HSE06 run on W2InAgO8 (P2/c) finished: volume = 12.8 Å^3/atom [experimental value: volume 12.95 Å³/atom (diffraction)]
PBE run on Pd9In (Amm2) finished: volume = 15.8 Å^3/atom